211 MAX phase AlCV₂ | r2SCAN-L | volume: 11.8 Å^3/atom
monoclinic In₂Li₂Se₆Si (Cc) | HSE06 | volume: 25.9 Å^3/atom; vs experiment: volume = 25.07 Å³/atom (296 K, diffraction)
Ba3Bi2TeO9 (P-3c1) | vdW-DF3-opt2 | volume: 16.5 Å^3/atom; vs experiment: volume = 16.41 Å³/atom (diffraction)
UAs2 (P4/nmm) | BEEF-vdW | volume: 22.1 Å^3/atom; vs experiment: volume = 21.15 Å³/atom (diffraction)
Ir3Ge7-type Mo₃Sb₇ | BEEF-vdW | volume: 22.9 Å^3/atom
orthorhombic BNi₃ (Pnma) | r2SCAN | volume: 9.1 Å^3/atom; vs experiment: volume = 9.48 Å³/atom (293 K, diffraction)
Ti4O7 (P-1) | rev-vdW-DF2 | volume: 10.6 Å^3/atom; vs experiment: volume = 10.56 Å³/atom (diffraction)
CuInTe2 (I-42d) | r2SCAN | volume: 30.3 Å^3/atom; vs experiment: volume = 29.33 Å³/atom (diffraction)